DFT results

* orthorhombic K2SnGeTe4 (#42): HSE06 formation energy -0.49 eV/atom
* In2Ga3N5 (I-4m2): SevenNet-l3i5 (machine-learned potential) lowest optical phonon at the zone centre (negative if imaginary) 85.84 cm⁻¹
* cubic BAs (F-43m): PBEsol calculated band gap 1.08 eV [measured: band gap = 1.81 eV (cubic)]
* monoclinic Al2S2Se (#9), lattice parameters set to Ga2S2Se values: r2SCAN static dielectric constant 7.8
* Cd4SSe2Te (P-4m2): LDA (remark: without LO-TO splitting) highest zone-center phonon 258 cm-1
* tetragonal LiAlSiSe4 (#82): PBEsol electron effective mass 0.66 m_e
* tetragonal CaTaNO2 (#140): PBEsol hole mass (harmonic mean over directions) 0.402 m_e, shear modulus (Hill average) 125.7 GPa, Young's modulus (Hill average) 310.7 GPa, elastic constant C11 304.4 GPa, elastic constant C12 124.8 GPa, elastic constant C13 104.4 GPa
* ZnTe (P63mc): r2SCAN static dielectric constant 10.4 [measured: ZnTe (cubic, F-43m): static permittivity = 10.4 (300 K)]
* tetragonal LaAg2Al2 (#139): rev-vdW-DF2 (remark: without LO-TO splitting) highest zone-center phonon 345 cm-1
* monoclinic BaAuSi2P3 (#11): PBEsol formation energy -0.50 eV/atom
* orthorhombic BaTiO3 (#20): PBEsol mean electronic relative permittivity 5.822, long-wavelength refractive index (mean over directions) 2.413 [measured: BaTiO3 (P4mm): electronic permittivity = 5.4, refractive index = 2.365 (at 546 nm)]
* cubic MgHfIr2 (#225): AM05 volume 15.7 Å³/atom
* CuO (F-43m): HSE06 density of states within about 0.2 eV of the Fermi level 0.828 states/eV per atom, mean Fermi velocity 3.998 10⁵ m/s
* cubic NaSrP (#216): r2SCAN formation energy -0.97 eV/atom
* Ba2ZnAl (P4/mmm): PBEsol lowest optical phonon at the zone centre (negative if imaginary) -28.29 cm⁻¹
* NaYO2 (R3m): B3PW91 calculated band gap 5.86 eV
* trigonal In2Ga3AlSb6 (#156): r2SCAN volume 31.0 Å³/atom
* hexagonal V4GaSiN2 (#187): PBEsol formation energy -0.91 eV/atom
* rhombohedral Mg5ZnO6 (#155), under biaxial strain of -1% in the (0001) plane: HSE06 calculated band gap 4.52 eV
* YPd5Te (P4/mmm): HISS volume 18.2 Å³/atom
* gamma-TiCu (#129), under biaxial strain of -1.5% in the (110) plane: PBEsol volume 13.6 Å³/atom [measured: unstrained TiCu (P4/nmm): volume = 14.22 Å³/atom (diffraction)]
* orthorhombic Ga2AlN2P (#44), under biaxial strain of +0.5% in the (100) plane: r2SCAN lowest optical phonon at the zone centre (negative if imaginary) 157.2 cm⁻¹
* Sc4In2AsTe (Cmmm): PBEsol (remark: without LO-TO splitting) highest zone-center phonon 239 cm-1
* Li2Tl2STe3 (C2): optB88-vdW (remark: doubtful: it includes the strain energy of another functional's geometry) formation energy -0.51 eV/atom